Comparing methods with experiment: formation energy

w-BN: lab: -263.2 kJ/mol, or -1.364 eV/atom (formation enthalpy, powder, 298.15 K, fluorine bomb calorimetry); -262 kJ/mol, or -1.36 eV/atom (formation enthalpy, w-BN (wurtzitic), 298 K, derived from measured w-BN to h-BN transformation enthalpy, differential scanning calorimetry) | calculated: LDA -1.593 eV/atom; GGA-PBEsol -1.367 eV/atom; MS2 -1.277 eV/atom; rev-vdW-DF2 -1.337 eV/atom; GGA-PBE -1.178 eV/atom; RPA@r2SCAN -1.288 eV/atom; r²SCAN -1.301 eV/atom; vdW-DF-cx -1.376 eV/atom
alpha-Cd3As2 (I41/acd): lab: -10 kcal/mol, or -0.0867 eV/atom (formation enthalpy, 298 K); -41.84 kJ/mol, or -0.08673 eV/atom (formation enthalpy, tetragonal, 298 K); -9.1 kcal/mol, or -0.0789 eV/atom (formation enthalpy, tetragonal, 298 K); -42 kJ/mol, or -0.08706 eV/atom (formation enthalpy, solution calorimetry in KBr-bromine) | calculated: GGA-PBE -0.106 eV/atom; LDA -0.031 eV/atom; r2SCAN+rVV10 -0.152 eV/atom; r²SCAN -0.186 eV/atom; GGA-PBEsol -0.05 eV/atom; BLYP -0.137 eV/atom; SCAN -0.132 eV/atom; PBE0 -0.17 eV/atom
orthorhombic AgF2: lab: -360 kJ/mol, or -1.244 eV/atom (formation enthalpy, 298 K); -370 kJ/mol, or -1.28 eV/atom (formation enthalpy, 298 K); -364.9 kJ/mol, or -1.261 eV/atom (formation enthalpy, 298 K); -86 kcal/mol, or -1.24 eV/atom (formation enthalpy, 298 K) | calculated: r2SCANh -1.33 eV/atom; r2SCAN+D3(BJ) -1.3 eV/atom; rev-vdW-DF2 -1.192 eV/atom; LDA -1.321 eV/atom; r²SCAN -1.341 eV/atom; r2SCAN+rVV10 -1.343 eV/atom; the RPA on formation and cohesion (on r2SCAN's orbitals) -1.1 eV/atom; PBE+D3(BJ) -1.086 eV/atom
alpha-glycine (C2H5O2N) (P21/c): lab: -528.4 kJ/mol, or -0.5476 eV/atom (formation enthalpy, 298.15 K, Active Thermochemical Tables evaluation) | calculated: r2SCAN+D4 -0.627 eV/atom
Zn(NO3)2 (Pa-3): lab: -115.12 kcal/mol, or -0.55468 eV/atom (formation enthalpy, 298 K); -483.7 kJ/mol, or -0.557 eV/atom (formation enthalpy, 298 K) | calculated: MACE-MPA-0+D3(BJ) (machine-learned potential) -0.768 eV/atom; r2SCAN+rVV10 -0.631 eV/atom; MACE-MPA-0 (machine-learned potential) -0.734 eV/atom; GGA-PBEsol -0.672 eV/atom; HSE -0.522 eV/atom; r²SCAN -0.579 eV/atom
Na2W4O13 (P-1): lab: -4311 kJ/mol, or -2.352 eV/atom (formation enthalpy) | calculated: r²SCAN -2.333 eV/atom; r2SCAN+rVV10 -2.348 eV/atom
MgAs4 (P41212): lab: -126 kJ/mol, or -0.261 eV/atom (formation enthalpy, 298 K) | calculated: r²SCAN -0.305 eV/atom; HSEsol -0.298 eV/atom; r2SCAN+rVV10 -0.303 eV/atom
PrGa2 (P6/mmm): lab: -207.9 kJ/mol, or -0.7182 eV/atom (formation enthalpy, high-temperature direct synthesis calorimetry) | calculated: GGA-PBE -0.69 eV/atom; r²SCAN -0.815 eV/atom
monoclinic As2O3: lab: -156.2 kcal/mol, or -1.355 eV/atom (formation enthalpy, claudetite, single crystal, 298 K); -312.8 kcal/mol for As4O6, or -1.356 eV/atom (formation enthalpy, monoclinic, 298 K); -313 kcal/mol for As4O6, or -1.36 eV/atom (formation enthalpy, monoclinic, 298 K); -654.8 kJ/mol, or -1.357 eV/atom (formation enthalpy, monoclinic (claudetite), 298 K) | calculated: r²SCAN -1.264 eV/atom; the learned potential PET-MAD, at its own relaxed structure and not DFT's -1.245 eV/atom
tetrabasic lead sulfate (Pb5O4(SO4)): lab: -1814 kJ/mol, or -1.343 eV/atom (formation enthalpy); -1828.9 kJ/mol, or -1.354 eV/atom (formation enthalpy, 298 K) | calculated: r²SCAN -1.413 eV/atom; HSE -1.259 eV/atom
La2(SO4)3 (C2/c): lab: -3941.3 kJ/mol, or -2.4029 eV/atom (formation enthalpy, 298 K); -942 kcal/mol, or -2.403 eV/atom (formation enthalpy, 298 K, recommended value); -939.8 kcal/mol, or -2.397 eV/atom (formation enthalpy, 298 K, solution calorimetry) | calculated: r²SCAN -2.341 eV/atom
tetragonal SrMoO4: lab: -1549 kJ/mol, or -2.676 eV/atom (formation enthalpy, 298 K, Kubaschewski's thermochemical tables); -1548 kJ/mol, or -2.674 eV/atom (formation enthalpy, powder, 298.15 K, solution calorimetry) | calculated: LDA -2.883 eV/atom; PBE0 -2.59 eV/atom; HSE -2.573 eV/atom; GGA-PBEsol -2.612 eV/atom; r2SCAN+U -2.678 eV/atom; r²SCAN -2.772 eV/atom; B3LYP -2.79 eV/atom; MS2 -2.593 eV/atom